{"formula": "CaRh₂O₄", "sg": "Pnma, orthorhombic", "case": "(100) slab", "xc": "r2SCAN", "E_vac − E_VBM [eV]": 2.35}
{"formula": "ZrNbC₂", "sg": "R-3m, rhombohedral", "xc": "r2SCAN", "r2SCAN square-wire resistivity ρ (w = 8 nm, T = 300 K, any SOC correction included) [μΩ-cm]": 35.0, "τ_Drude (300 K, r2SCAN, SOC-corrected where applicable) [fs]": 6.7, "phonon-limited electrical resistivity at 77 K from the Ziman formula [μΩ-cm]": 2.07, "Drude plasma energy at the r2SCAN level, with any correction for the spin-orbit interaction [eV]": 5.69, "d ln ρe-ph/dT at room temperature (r2SCAN, SOC-corrected where applicable) [% per K]": 0.450, "maximum-to-minimum directional resistivity ratio from r2SCAN with any spin-orbit coupling correction": 1.19}
{"formula": "LiV₃O₆", "sg": "R3, rhombohedral", "xc": "r2SCAN", "mass density [g/cm^3]": 4.45, "energy relative to the most stable decomposition products [meV atom⁻¹]": 34, "cohesive energy per atom [eV atom⁻¹]": 5.87}
{"formula": "CrO(PO₄)", "sg": "P4/n, tetragonal", "xc": "r²SCAN+rVV10", "mass density [g/cm^3]": 3.55, "energy relative to the most stable decomposition products [meV atom⁻¹]": -18, "cohesive energy per atom [eV atom⁻¹]": 5.22}
{"formula": "Sr₂Ga₆O₁₁", "sg": "Pnnm, orthorhombic", "xc": "r2SCAN", "total magnetic moment per atom [Bohr magnetons per atom]": 0.00}
{"formula": "strontium pyroborate", "sg": "P2₁/c, monoclinic", "case": "gap: HSE06, wavelength: 589, thickness: 500", "xc": "r²SCAN with independent particles and HSE06's gap", "polarization anisotropy of the absorption onset [eV]": 0.80, "optical absorption coefficient α at 589 nm [per μm]": 0.00, "photovoltaic efficiency limit for an absorber thickness of 500 nm [%]": 0.0, "high-frequency dielectric constant ε∞ in the independent-particle approximation": 2.68, "Abbe's number": 65.8}
{"formula": "AgGa₃As₂Se₂", "sg": "P-4m2, tetragonal", "xc": "r2SCAN", "lattice thermal conductivity along the a axis at room temperature from the Boltzmann transport equation with r2SCAN [W/m·K]": 3.09, "κL along b at room temperature (r2SCAN, phonon BTE) [W/m·K]": 3.09, "lattice thermal conductivity along the c axis at room temperature (BTE, r2SCAN) [W/m·K]": 0.95, "r2SCAN BTE mean free path Λ50 at 50% thermal conductivity accumulation at room temperature [nm]": 13.3, "isotropic average of the lattice thermal conductivity tensor at room temperature without isotopic disorder (phonon Boltzmann equation, r2SCAN meta-GGA) [W/m·K]": 2.40, "4-phonon to total scattering rate ratio for heat-carrying modes (phonon BTE, r2SCAN, 300 K) [%]": 21.6}
{"formula": "chalcopyrite copper gallium telluride", "sg": "I-42d, tetragonal", "case": "temperature: 300, grain: 2", "observed": "thermal conductivity 0.064 W/(cm K) (chalcopyrite)", "xc": "r²SCAN+rVV10", "lattice contribution to the thermal conductivity at room temperature, maximized over direction (Boltzmann equation, r2SCAN functional) [W/m·K]": 13.20, "isotropic average of the lattice thermal conductivity tensor at room temperature without isotopic disorder (phonon Boltzmann equation, r2SCAN meta-GGA) [W/m·K]": 13.47, "4-phonon to total scattering rate ratio for heat-carrying modes (phonon BTE, r2SCAN, 300 K) [%]": 15.5, "r2SCAN BTE mean free path Λ50 at 50% thermal conductivity accumulation at room temperature [nm]": 197.2, "lattice thermal conductivity along the a axis at room temperature from the Boltzmann transport equation with r2SCAN [W/m·K]": 13.19, "κL along b at room temperature (r2SCAN, phonon BTE) [W/m·K]": 13.19}
{"formula": "CuIn₂AsTe₂", "sg": "I-4m2, tetragonal", "xc": "r²SCANh", "theoretical VBM–CBM gap [eV]": 0.63}
{"formula": "Ba₂YPaO₆", "sg": "Fm-3m, cubic", "case": "(110) slab", "xc": "r2SCAN", "surface energy σ [J/m²]": 1.00}
{"formula": "pyrite-type rhodium diselenide", "observed": "RhSe2 (phase not stated): optical gap 0.6 eV (300 K, direct)", "xc": "r2SCAN", "theoretical VBM–CBM gap [eV]": 0.00}
{"formula": "YSnGe", "sg": "Cmcm, orthorhombic", "xc": "r²SCAN+rVV10", "mass density [g/cm^3]": 6.59, "energy relative to the most stable decomposition products [meV atom⁻¹]": -12, "cohesive energy per atom [eV atom⁻¹]": 4.68, "DOS at EF [per eV per atom]": 0.40}
{"formula": "ordered ZnSe₀.₇₅S₀.₂₅", "sg": "I-42m, tetragonal", "case": "(001) slab", "xc": "r²SCAN+rVV10", "surface energy σ [J/m²]": 0.77}
{"formula": "MnFeAl", "sg": "P6₃/mmc, hexagonal", "case": "(10-13) slab", "xc": "r2SCAN", "remark": "perhaps lowered by a distortion", "surface energy σ [J/m²]": 1.94}
{"formula": "ordered K₀.₈Na₀.₂NbO₃", "sg": "Pm, monoclinic", "case": "(10-5) slab", "xc": "r2SCAN", "remark": "may be polar", "surface energy σ [J/m²]": 0.78}
{"formula": "BaSr2O3", "sg": "P-3m1", "xc": "r²SCAN0", "theoretical VBM–CBM gap [eV]": 5.14}
{"formula": "orthorhombic palladium diselenide", "observed": "density 6.77 g/cm³ (distorted pyrite-type orthorhombic)", "xc": "HSE06+D3", "theoretical minimum direct band gap [eV]": 1.17, "mass density [g/cm^3]": 7.02, "energy relative to the most stable decomposition products [meV atom⁻¹]": -57}
{"formula": "Au₂InGa₂", "sg": "P6₃/mmc, hexagonal", "xc": "r²SCAN+rVV10", "ħω_p,a [eV]": 7.31, "unscreened plasma frequency along b [eV]": 7.31, "plasma frequency along the c axis [eV]": 4.61, "ħω_p (largest principal component) [eV]": 7.31}
{"formula": "Nb₃ZnC", "sg": "Cmcm, orthorhombic", "xc": "r2SCAN", "mass density [g/cm^3]": 7.97, "energy relative to the most stable decomposition products [meV atom⁻¹]": 30, "cohesive energy per atom [eV atom⁻¹]": 6.06, "DOS at EF [per eV per atom]": 0.59}
{"formula": "La₂YSb₂", "sg": "P4/mbm, tetragonal", "xc": "r2SCAN", "maximum local magnetic moment [μ_B]": 0.13, "saturation magnetisation μ_0M_s [T]": 0.06, "abs(P(EF)) [%]": 58, "energy of the lowest non-ferromagnetic order relative to the ferromagnetic state [meV per magnetic atom]": 6}
{"formula": "Mo₂SBr₂", "sg": "Cmcm, orthorhombic", "xc": "AMSET without the carriers' screening of phonons (r²SCAN's bands fitted to HSE06's, with spin-orbit coupling)", "fraction of electron scattering due to polar phonons in the pure crystal at 600 K [%]": 95, "n-type power factor anisotropy at 600 K (AMSET, best-axis peak over worst-axis value at the same doping)": 74.5, "(S²σ)_max along the best-performing axis (n-type, T = 600 K, AMSET) [μW/(cm K²)]": 13.8, "electrical conductivity σ calculated with AMSET for 10¹⁹ cm⁻³ electron doping at 600 K [S/cm]": 15, "electron drift mobility μ computed using AMSET at a carrier density of 10¹⁹ cm⁻³ and 600 K [cm² V⁻¹ s⁻¹]": 9}
{"formula": "eta6-Cu₅Sn₄", "xc": "MS2", "total magnetic moment per atom [Bohr magnetons per atom]": 0.00}
{"formula": "GdNi", "sg": "Cmcm, orthorhombic", "observed": "volume 20.66 Å³/atom (diffraction)", "xc": "r2SCAN", "average volume per atom [Å³ per atom]": 20.4}
{"formula": "Ba₃FeMoO₇", "sg": "I4mm, tetragonal", "xc": "r²SCAN+U", "remark": "without LO-TO splitting", "top zone-centre optical mode [cm^-1]": 761}